{"formula": "MgZn₂Se₃", "sg": "Imm2", "case": "(010) facet, 12.2 Å film", "xc": "HSE06@PBE", "calculated smallest direct gap [eV]": 2.945}
{"formula": "CdSb-type ZnSb", "case": "(010) facet, 7.7 Å film", "xc": "DFT-PBE", "calculated smallest direct gap [eV]": 0.925}
{"formula": "InAs", "case": "(110) film, about 9 Å thick, with P for the outermost As", "xc": "HSE06@PBE", "calculated smallest direct gap [eV]": 1.430}
{"formula": "Cd₂ZnSeTe₂", "sg": "Imm2", "case": "(010) facet, 6.6 Å film", "xc": "PBE0@PBE", "calculated smallest direct gap [eV]": 2.580}
{"formula": "In2Te5", "sg": "Cmc21", "case": "sheet, 2 layers", "xc": "HSE06@PBE", "calculated smallest direct gap [eV]": 1.545}
{"formula": "InAl₂NP₂", "sg": "P3m1", "case": "(112̄0) facet, 3.7 Å film", "xc": "HSEsol", "calculated smallest direct gap [eV]": 2.957}
{"formula": "NaSbSSe", "sg": "R3m", "case": "(112̄0) facet, 6.1 Å film", "xc": "HSE06@PBE", "calculated smallest direct gap [eV]": 1.389}
{"formula": "ScAlN₂", "sg": "P3m1", "case": "(112̄0) facet, 5.0 Å film", "xc": "DFT-HSE06", "calculated smallest direct gap [eV]": 2.832}
{"formula": "Nb2S5", "sg": "C2", "xc": "HSE06+D3(BJ)", "calculated smallest direct gap [eV]": 1.352}
{"formula": "B1 RbH", "case": "(110) facet, 12.6 Å film", "xc": "DFT-PBE", "calculated smallest direct gap [eV]": 2.627, "measured": "bulk RbH (Fm-3m): band gap 4.91 eV (powder, optical transmission)"}
{"formula": "6H-CdI₂", "sg": "P3̄m1", "case": "two-dimensional crystal, 4 layers", "xc": "DFT-HSE06", "calculated smallest direct gap [eV]": 3.338, "measured": "CdI2 (P63mc): smallest direct gap 3.8 eV (at an unstated temperature, by optical reflectivity, on a single crystal)"}
{"formula": "GeSi3", "sg": "Fmm2", "case": "(100) surface, 9.7 Å film, hydrogen-capped", "xc": "DFT-PBEsol", "calculated smallest direct gap [eV]": 1.008}
{"formula": "InGaSbAs", "sg": "R3m", "case": "(11-20) surface, 10.8 Å film", "xc": "vdW-DF2", "calculated smallest direct gap [eV]": 0.508}
{"formula": "HfTiO₄", "sg": "Pmn2₁", "case": "(100) facet, 3.9 Å film", "xc": "vdW-DF-cx", "calculated smallest direct gap [eV]": 4.277}
{"formula": "CdZnSe₂", "sg": "Cm", "xc": "GLLB-SC", "calculated smallest direct gap [eV]": 1.802, "measured": "CdZnSe2 (alloy, F-43m): band gap 2.1 eV (experimental value quoted from Adachi's 2009 compilation)"}
{"formula": "In₂O₃", "sg": "C2/c", "xc": "DFT-PBEsol", "calculated smallest direct gap [eV]": 1.270, "measured": "In2O3 (Ia-3): band gap 2.6 eV"}
{"formula": "Ge", "case": "(001) facet, 13.0 Å film, hydrogen-capped", "xc": "DFT-HSE06", "calculated smallest direct gap [eV]": 1.406}
{"formula": "CsRbH₂", "sg": "R3̄m", "case": "(112̄0) facet, 8.8 Å film", "xc": "WC", "calculated smallest direct gap [eV]": 2.212}
{"formula": "HfSn2S6", "sg": "R-3", "xc": "DFT-PBE", "calculated smallest direct gap [eV]": 0.946}
{"formula": "epsilon-FeSi", "xc": "DFT-r2SCAN", "calculated smallest direct gap [eV]": 0.337, "measured": "smallest direct gap 0.08 eV (single crystal, 4.2 K, infrared reflectivity and THz spectroscopy)"}
{"formula": "GaN", "case": "(101̄0) facet, 8.4 Å film", "xc": "GLLB-SC", "calculated smallest direct gap [eV]": 2.953, "measured": "bulk GaN (wurtzite, P63mc): band gap 3.4 eV (at Γ)"}
{"formula": "delta-GaSe", "sg": "P63mc", "xc": "DFT (LDA)", "calculated smallest direct gap [eV]": 0.783, "measured": "GaSe (P63mc): band gap 2.3 eV (film, 3 layers, 77 K, scanning tunnelling spectroscopy)"}
{"formula": "MgSnO₂", "sg": "P2₁/m", "case": "(010) facet, 5.3 Å film", "xc": "DFT-PBEsol", "calculated smallest direct gap [eV]": 1.474}
{"formula": "Cd2I3Cl", "sg": "R-3m", "case": "sheet, 3 layers", "xc": "MS2", "calculated smallest direct gap [eV]": 2.376}